Computed values

Sc2CuAgS4 (I-4, #82) | PBEsol | bulk elastic modulus 72 GPa
ordered InCl0.5Br0.5 (R-3m, #166) | PBEsol | bulk elastic modulus 22 GPa
NaYF4 (R-3m) | PET-MAD-S 1.6+D3(BJ) (machine-learned potential) | bulk elastic modulus 60 GPa
SnFe3 (Pm-3m, #221), using the Fe3Ga cell parameters | PBEsol | bulk elastic modulus 296 GPa
Pt4FeDy (P-6m2, #187) | PET-OMat-S (machine-learned potential) | bulk elastic modulus 163 GPa
VZr3C4 (Pm-3m, #221) | r2SCAN | bulk elastic modulus 238 GPa
AgRu2Ti (P4/mmm, #123) | PET-MAD-S 1.6 (machine-learned potential) | bulk elastic modulus 165 GPa
double perovskite NbLuBa2O6 | PBE | bulk elastic modulus 142 GPa
NbLiSO (Imm2, #44) | SevenNet-l3i5 (machine-learned potential) | bulk elastic modulus 52 GPa
ordered ZnS0.25Se0.25Te0.5 (P-42m, #111) | PET-OMat-S+D3(BJ) (machine-learned potential) | bulk elastic modulus 56 GPa
IrCo3Si4 (R3, #146) | MACE-MPA-0 (machine-learned potential) | bulk elastic modulus 252 GPa
Sr2GaSbO6 (P4/mmm), on the lattice of Ba2GaSbO6 | PBE | bulk elastic modulus 98 GPa
alpha-W | LDA | bulk elastic modulus 343 GPa [measured: bulk modulus = 323 GPa]
FeZrP (P-62m, #189) | SevenNet-l3i5 (machine-learned potential) | bulk elastic modulus 222 GPa
rhombohedral NbKO3 (R3m, #160) | PBE | bulk elastic modulus 100 GPa [measured: NbKO3 (orthorhombic, Amm2): bulk modulus = 143 GPa (300 K, isothermal, Murnaghan fit up to 12 GPa, X-ray diffraction under pressure)]
Ti2MgSrO6 (Fm-3m, #225) | MACE-MPA-0 (machine-learned potential) | bulk elastic modulus 181 GPa
ω-Zr (P6/mmm) | LDA | bulk elastic modulus 108 GPa [measured: bulk modulus = 104 GPa (ultrasonic interferometry at 6.9-10.9 GPa)]
CoZrP (P-62m, #189) | SevenNet-l3i5 (machine-learned potential) | bulk elastic modulus 177 GPa
Ga3As2Bi (I-4m2, #119) | PET-OMAD-S (machine-learned potential) | bulk elastic modulus 55 GPa
Al3Cu (P4/mmm, #123) | r2SCAN | bulk elastic modulus 106 GPa
ordered In0.8Ga0.2P0.6As0.4 (R3m, #160) | PET-MAD-S 1.6 (machine-learned potential) | bulk elastic modulus 62 GPa
TiSiC2 (P3m1, #156) | SevenNet-0 (machine-learned potential) | bulk elastic modulus 217 GPa
NbHf4N5 (I4/mmm, #139) | PET-OMat-S (machine-learned potential) | bulk elastic modulus 261 GPa
TiNbSn2O6 (I4mm, #107) | SevenNet-0 (machine-learned potential) (remark: doubtful: it relaxed to a cell whose proportions differ from the given one's by over 8%) | bulk elastic modulus 49 GPa